With PBEsol, we obtain for NbTa₃O₈ in Immm a mean atomic volume of 11.7 Å³ per atom.
With PBEsol, we obtain for SrCaHf₂O₆ in P4/mmm a mean atomic volume of 13.6 Å³ per atom.
Calculations on CuPt-ordered InGaSb₂ with LDA yield a mean atomic volume of 31.1 Å³ per atom.
With PBEsol, we obtain for Y₂Ti₂O₃S₃ in P4̄m2 (at 7.5 GPa) a mean atomic volume of 15.5 Å³ per atom.
With PBEsol, we obtain for LiSbS₂ in P3m1 a mean atomic volume of 24.7 Å³ per atom.
Calculations on Rb2WO4 in C2/m (+0.75% biaxial strain in the (001) plane) with PET-MAD-S 1.6+D3(BJ) (machine-learned potential) yield a mean atomic volume of 20.1 Å³ per atom. Experiment gives unstrained Rb2WO4 (C2/m) a volume of 20.38 Å³/atom (diffraction).
Calculations on Ni₃Ag₃Sn₂ in Amm2 (-3% biaxial strain in the (001) plane) with PET-OMat-S (machine-learned potential) yield a mean atomic volume of 16.0 Å³ per atom.
With PBE, we obtain for CaF2-type nickel disilicide (at 4 GPa) a mean atomic volume of 13.1 Å³ per atom. Experiment gives NiSi2 (Fm-3m) at ambient pressure a volume of 13.17 Å³/atom (diffraction).
With PBE, we obtain for tantalum dioxide fluoride in P4₂/mmc a mean atomic volume of 15.4 Å³ per atom.
With non-SCC DFTB (tight binding), we obtain for beta-quartz silicon dioxide (+1% biaxial strain in the (0001) plane) a mean atomic volume of 13.1 Å³ per atom. As measured, unstrained SiO2 (P6222) has a volume of 13.23 Å³/atom (diffraction).
Calculations on GeSiCSn in R3m with PET-OMAD-S (machine-learned potential) yield a mean atomic volume of 17.8 Å³ per atom.
With PBEsol, we obtain for tetragonal BaTiO3 in P4mm a mean atomic volume of 12.8 Å³ per atom. Experimentally, it has a volume of 12.86 Å³/atom (diffraction).